First-principles data

According to PET-MAD-S 1.6 (machine-learned potential), AuHf₂Mo (P4/mmm) (remark: without LO-TO splitting) has a highest zone-center phonon frequency of 207 cm-1.

At the PBEsol level, PSc₂Sn (Cmcm) (remark: without LO-TO splitting) shows a highest zone-center phonon frequency of 373 cm-1.

At the PBEsol level, Se₄Sr₅Te (I4/m) (remark: without LO-TO splitting) shows a highest zone-center phonon frequency of 170 cm-1.

According to r2SCAN, AsB₆P₂Sb₃ (P3m1) (ε_biax = -1.6% in the (101̄0) plane) (remark: without LO-TO splitting) has a highest zone-center phonon frequency of 782 cm-1.

At the rVV10 level, GaSb₃SeTe₅ (Pm) (remark: without LO-TO splitting) shows a highest zone-center phonon frequency of 168 cm-1.

At the PET-OMat-S (machine-learned potential) level, CoPt₃ (Pm3̄m) (ε_biax = -3% in the (001) plane) (remark: without LO-TO splitting) shows a highest zone-center phonon frequency of 209 cm-1.

According to r2SCAN, MnNi₅ (Cmmm) (remark: without LO-TO splitting) has a highest zone-center phonon frequency of 289 cm-1.

According to LDA, Mg7In (Fm-3m) (remark: without LO-TO splitting) has a highest zone-center phonon frequency of 250 cm-1.

At the PBEsol level, NaRhSe₂ (R3̄m) (remark: without LO-TO splitting) shows a highest zone-center phonon frequency of 240 cm-1.

According to PBEsol, Al₄Ga₃Sb₇ (I4̄m2) (remark: without LO-TO splitting) has a highest zone-center phonon frequency of 334 cm-1.

At the r2SCAN level, Au₂Cs₃KP₂ (Pm) (remark: without LO-TO splitting) shows a highest zone-center phonon frequency of 299 cm-1.

According to HSE06, Ir₂LaZr₂ (I4/mmm) (remark: without LO-TO splitting) has a highest zone-center phonon frequency of 227 cm-1.

According to r2SCAN, CdMg₂O₄Zn (P4̄m2) (remark: without LO-TO splitting) has a highest zone-center phonon frequency of 629 cm-1.

According to r2SCAN, AuMg₂Sr (Cmcm) (remark: without LO-TO splitting) has a highest zone-center phonon frequency of 241 cm-1.

At the HSE06+D3 level, P (R3̄m) (pressure: 6 GPa) (remark: without LO-TO splitting) shows a highest zone-center phonon frequency of 624 cm-1. Measurements on P (orthorhombic A17 black phosphorus, Cmce) at ambient pressure find a highest zone-centre phonon of 467 cm⁻¹ (Raman).

According to PET-OMat-S+D3(BJ) (machine-learned potential), Ga₄SeTe₃ (P3m1) (pressure: 3 GPa) (remark: without LO-TO splitting) has a highest zone-center phonon frequency of 299 cm-1.

At the r2SCAN level, BaY2O4 (Cmcm) (remark: without LO-TO splitting) shows a highest zone-center phonon frequency of 583 cm-1.

According to PBEsol, ILiO₃ (P6₃) (ε_biax = +0.8% in the (0001) plane) (remark: without LO-TO splitting) has a highest zone-center phonon frequency of 776 cm-1. In experiments on unstrained ILiO3 (P63), the highest zone-centre phonon is 848 cm⁻¹ (single crystal, E1 polar mode, Raman).

At the PBEsol level, D022 Ga₃Nb (+0.8% [001] uniaxial strain) (remark: without LO-TO splitting) shows a highest zone-center phonon frequency of 251 cm-1.

According to r2SCAN, Ti3Co2Ga (P4/mmm) (remark: without LO-TO splitting) has a highest zone-center phonon frequency of 294 cm-1.

According to PET-OMat-S+D3(BJ) (machine-learned potential), Ga3SbAs2 (I-4m2) (remark: without LO-TO splitting) has a highest zone-center phonon frequency of 251 cm-1.

At the r2SCAN level, Ba₂Br₅ (Ibam) (ε_biax = -0.75% in the (001) plane) (remark: without LO-TO splitting) shows a highest zone-center phonon frequency of 149 cm-1.

At the r²SCAN+rVV10 level, S₃Sn₂Te (Pmn2₁) (remark: without LO-TO splitting) shows a highest zone-center phonon frequency of 324 cm-1.

At the SG4 level, LiSe₂Y (R3m) (remark: without LO-TO splitting) shows a highest zone-center phonon frequency of 273 cm-1.